- Ca3Ag2Zn [P4/mmm], (101) surface, 3.4 Å film: r²SCAN work function 3.03 eV
- AlSc₄Y₃N₈ [P2, no. 3], neutral scandium-on-yttrium antisite defect (site 3 of 3), supercell size: 32 atoms: HSE06 calculated widest gap near the Fermi level 1.197 eV, calculated gap between filled and empty levels 1.197 eV
- T′-CuLa₂O₄ [I4/mmm, no. 139]: HSE12 density of states within about 0.4 eV of the Fermi level 0.087 states/eV per atom
- RuTi₂B₂(100) surface [P4/mbm, no. 127], d_slab = 11.6 Å: HSE06 calculated band gap 0.00 eV
- AlFeMnTi(110) surface [F-43m, no. 216], d_slab = 4.1 Å: r²SCAN (remark: doubtful: it includes the strain energy of another functional's geometry) surface energy 1.90 J/m2
- Co₃FeSi₄ [R3, no. 146], neutral cobalt-on-silicon antisite defect (next to 5 Co, 2 Fe and 6 Si), 32-atom supercell, referenced to the pure elements: HSE06 (remark: doubtful: it includes the strain energy of another functional's geometry) defect formation energy 1.08 eV
- Ni₅Fe₃ [R3m, no. 160]: EAM (force field) volume 10.8 Å³/atom
- In₈CuCoPd₂ [I4/mmm, no. 139]: LDA density of states within about 0.4 eV of the Fermi level 0.440 states/eV per atom
- Sn₂Sr₄SbP₃ [Cm, no. 8]: PET-OMat-S (machine-learned potential) shear modulus (Hill average) 13.24 GPa, Young's modulus (Hill average) 35.44 GPa, highest zone-centre vibration of the computed cell 288.8 cm⁻¹, energy of mixing from Sr2SnSb2 and Sr2SnP2 in the Cmc21 structure 12.01 meV/atom, Poisson's ratio (Hill average) 0.339, longitudinal speed of sound in a polycrystal 3.490 km/s
- CoPt3 [Pm-3m]: HSE06 density of states within about 0.4 eV of the Fermi level 0.551 states/eV per atom, spin polarisation near the Fermi level -1.74 %, largest spin moment on one atom 2.480 μB; vs lab value: ordered moment = 1.64 μB (for Co, polarized neutron diffraction)
- Cu₆Se₃SCl₄ [R3, no. 146]: WC density of states within about 0.4 eV of the Fermi level 0.864 states/eV per atom
- Zn₄Ca₃(010) surface [Immm, no. 71], d_slab = 4.4 Å: HSE06 (remark: doubtful: it includes the strain energy of another functional's geometry) surface energy 0.71 J/m2
- Zn₃Au₃Ca, (0001)-cut slab, thickness t ≈ 10 Å (ordered-cell indices), Ba substitution at the outermost Ca sites: LDA work function 2.78 eV
- Al₄CuRu₄Nb(010) surface [Amm2, no. 38], d_slab = 8.4 Å: PBEsol density of states within about 0.2 eV of the Fermi level 0.490 states/eV per atom
- Al₄Ti₂Y [I4/mmm, no. 139], neutral nitrogen in an interstitial position, 28-atom supercell, referenced to the pure elements: r²SCAN defect formation energy -1.94 eV
- Cu₃TiS₄ [I-42m, no. 121], neutral titanium vacancy, 32-atom supercell, referenced to the pure elements: HSE06 (remark: doubtful: it includes the strain energy of another functional's geometry) defect formation energy 7.34 eV
- LaAlWO6 [P312]: PBEsol elastic constant C33 185.0 GPa, elastic constant C44 53.11 GPa, Poisson's ratio (Hill average) 0.332, longitudinal speed of sound in a polycrystal 5.888 km/s, transverse speed of sound in a polycrystal 2.956 km/s, elastic Debye temperature 423.3 K
- RhLiSe₂ [P-3m1, no. 164]: r²SCAN lattice constant a 3.754 Å, lattice constant c 5.891 Å
- RuAsP [P2/m], neutral As-on-Ru antisite (next to 2 As and 4 P), 24-atom cell, from the pure elements: PBEsol defect formation energy 4.35 eV
- GaPt₂CaSi(100) surface [P4/nmm, no. 129], d_slab = 8.3 Å: r²SCAN surface energy 1.09 J/m2
- PtZr₂Si₂Ge(100) surface [Pmn2₁, no. 31], d_slab = 8.1 Å: r²SCAN density of states within about 0.2 eV of the Fermi level 0.472 states/eV per atom
- Si₄CGe₃(100) surface [I-42m, no. 121], d_slab = 10.5 Å: r²SCAN ionization energy 4.99 eV
- La₂NBi(100) surface [P4/nmm, no. 129], d_slab = 7.2 Å: r²SCAN work function 2.86 eV
- Ta4W3Mo4 [C2/m], neutral W vacancy (next to 4 Mo, 2 Ta and 2 W), 44-atom cell: HSE06 density of states within about 0.4 eV of the Fermi level 0.515 states/eV per atom